{"compound": "K1 Nb2 O6 Rb1", "space_group": "P4mm, tetragonal", "system": "1 + 1 superlattice", "method": "DFT (PBE)", "crystallographic density Dx [g/cm^3]": 4.133, "mean distance to the closest neighbouring atom [Å]": 2.087, "unit cell dimension a [Å]": 5.441, "unit cell dimension c [Å]": 5.515, "mean interatomic distance between potassium and its 12 nearest neighbouring atoms [Å]": 3.190, "mean interatomic distance between rubidium and its 12 nearest neighbouring atoms [Å]": 3.220}
{"compound": "Bi1 In2 Sb1 Se4", "space_group": "C2/m, monoclinic", "method": "DFT (PBEsol)", "crystallographic density Dx [g/cm^3]": 6.836, "mean distance to the closest neighbouring atom [Å]": 2.947, "unit cell dimension a [Å]": 14.19, "length of lattice vector b [Å]": 4.192, "unit cell dimension c [Å]": 7.260, "β angle of the conventional unit cell [deg]": 99.79}
{"compound": "Hf1 S2 Se1 Te1 Zr1", "space_group": "P3m1, trigonal", "system": "2 + 2 superlattice", "method": "PBE+D3(BJ)", "crystallographic density Dx [g/cm^3]": 6.248, "mean distance to the closest neighbouring atom [Å]": 2.623, "unit cell dimension a [Å]": 3.698}
{"compound": "Ge2N2O", "space_group": "Cmc21", "method": "DFT-LDA", "crystallographic density Dx [g/cm^3]": 4.609, "mean distance to the closest neighbouring atom [Å]": 1.789, "unit cell dimension a [Å]": 9.296, "length of lattice vector b [Å]": 5.751, "unit cell dimension c [Å]": 5.102, "mean interatomic distance between germanium and its 4 nearest neighbouring atoms [Å]": 1.813, "measured": "a = 9.312, b = 5.755, c = 5.105 Å (time-of-flight neutron diffraction, on the paper's own axes)"}
{"compound": "NbWGe2Si2", "space_group": "Cmmm", "method": "DFT (PBE)", "crystallographic density Dx [g/cm^3]": 8.785, "mean distance to the closest neighbouring atom [Å]": 2.685, "unit cell dimension a [Å]": 4.685, "length of lattice vector b [Å]": 8.221, "unit cell dimension c [Å]": 4.694, "mean interatomic distance between niobium and its 10 nearest neighbouring atoms [Å]": 2.712}
{"compound": "ordered Zr0.5Ti0.5N", "space_group": "P4/mmm, tetragonal", "system": "1 + 1 superlattice", "method": "DFT (PBE)", "crystallographic density Dx [g/cm^3]": 6.302, "mean distance to the closest neighbouring atom [Å]": 2.217, "unit cell dimension a [Å]": 3.151, "unit cell dimension c [Å]": 4.434, "mean interatomic distance between zirconium and its 6 nearest neighbouring atoms [Å]": 2.225, "mean interatomic distance between titanium and its 6 nearest neighbouring atoms [Å]": 2.225}
{"compound": "Pb1 S2 Sn1", "space_group": "Pmn2_1, orthorhombic", "system": "2 + 2 superlattice", "method": "rev-vdW-DF2", "crystallographic density Dx [g/cm^3]": 6.337, "mean distance to the closest neighbouring atom [Å]": 2.695, "unit cell dimension a [Å]": 4.124, "length of lattice vector b [Å]": 11.60, "unit cell dimension c [Å]": 4.273, "mean interatomic distance between tin and its 3 nearest neighbouring atoms [Å]": 2.691, "measured": "Pb1 S2 Sn1 (teallite, Pnma): density = 6.5 g/cm³ (298 K, X-ray cell volume)"}
{"compound": "Cd2Hg2S3Se", "space_group": "Amm2", "system": "1 + 1 superlattice", "method": "DFT (PBE)", "crystallographic density Dx [g/cm^3]": 6.054, "mean distance to the closest neighbouring atom [Å]": 2.596, "unit cell dimension a [Å]": 4.267, "length of lattice vector b [Å]": 8.550, "unit cell dimension c [Å]": 12.05, "mean interatomic distance between cadmium and its 4 nearest neighbouring atoms [Å]": 2.601}
{"compound": "FePtB2", "space_group": "Pmc21", "method": "DFT (PBEsol)", "crystallographic density Dx [g/cm^3]": 12.45, "mean distance to the closest neighbouring atom [Å]": 1.983, "unit cell dimension a [Å]": 3.182, "length of lattice vector b [Å]": 4.110, "unit cell dimension c [Å]": 5.561, "mean interatomic distance between platinum and its 7 nearest neighbouring atoms [Å]": 2.265}
{"compound": "Pb2 S1 Se1 Sn2 Te2", "space_group": "P4/mmm, tetragonal", "system": "1 + 1 superlattice", "method": "DFT-LDA", "crystallographic density Dx [g/cm^3]": 7.348, "mean distance to the closest neighbouring atom [Å]": 3.026, "unit cell dimension a [Å]": 4.337, "unit cell dimension c [Å]": 12.23, "mean interatomic distance between selenium and its 6 nearest neighbouring atoms [Å]": 3.093, "mean interatomic distance between sulfur and its 6 nearest neighbouring atoms [Å]": 3.035}
{"compound": "MgZnCd2O4", "space_group": "P-4m2", "system": "2 + 2 superlattice", "method": "DFT (PBEsol)", "crystallographic density Dx [g/cm^3]": 5.646, "mean distance to the closest neighbouring atom [Å]": 2.037, "unit cell dimension a [Å]": 3.376, "unit cell dimension c [Å]": 19.54, "mean interatomic distance between zinc and its 4 nearest neighbouring atoms [Å]": 1.986, "mean interatomic distance between magnesium and its 4 nearest neighbouring atoms [Å]": 1.985}
{"compound": "B4 Co1 Fe2 Ni1", "space_group": "Pm, monoclinic", "system": "1 + 1 superlattice", "method": "DFT (PBE)", "crystallographic density Dx [g/cm^3]": 7.170, "mean distance to the closest neighbouring atom [Å]": 1.960, "unit cell dimension a [Å]": 3.976, "length of lattice vector b [Å]": 2.984, "unit cell dimension c [Å]": 5.322, "β angle of the conventional unit cell [deg]": 90.92}
{"compound": "S2 Se2 Sn1 Zr1", "space_group": "P3m1, trigonal", "method": "rev-vdW-DF2", "crystallographic density Dx [g/cm^3]": 4.857, "mean distance to the closest neighbouring atom [Å]": 2.650, "unit cell dimension a [Å]": 3.753, "unit cell dimension c [Å]": 12.11, "mean interatomic distance between zirconium and its 6 nearest neighbouring atoms [Å]": 2.587}
{"compound": "WSeS", "space_group": "P-6m2", "system": "4 + 4 superlattice", "method": "PBE+D3(BJ)", "crystallographic density Dx [g/cm^3]": 8.771, "mean distance to the closest neighbouring atom [Å]": 2.462, "unit cell dimension a [Å]": 3.215, "unit cell dimension c [Å]": 24.95, "mean interatomic distance between sulfur and its 3 nearest neighbouring atoms [Å]": 2.416, "mean interatomic distance between selenium and its 3 nearest neighbouring atoms [Å]": 2.526}
{"compound": "Co1 Fe2 Mn1 Ni2 Pd2", "space_group": "Pmmm, orthorhombic", "system": "1 + 1 superlattice", "method": "DFT (PBEsol)", "crystallographic density Dx [g/cm^3]": 9.591, "mean distance to the closest neighbouring atom [Å]": 2.554, "unit cell dimension a [Å]": 3.609, "length of lattice vector b [Å]": 3.621, "unit cell dimension c [Å]": 7.363, "mean interatomic distance between cobalt and its 12 nearest neighbouring atoms [Å]": 2.558}
{"compound": "F1 Ge1 Si1 Y3", "space_group": "P-4m2, tetragonal", "system": "2 + 2 superlattice", "method": "DFT (PBEsol)", "crystallographic density Dx [g/cm^3]": 4.674, "mean distance to the closest neighbouring atom [Å]": 2.594, "unit cell dimension a [Å]": 3.924, "unit cell dimension c [Å]": 17.84, "mean interatomic distance between silicon and its 8 nearest neighbouring atoms [Å]": 2.970, "mean interatomic distance between germanium and its 8 nearest neighbouring atoms [Å]": 2.993}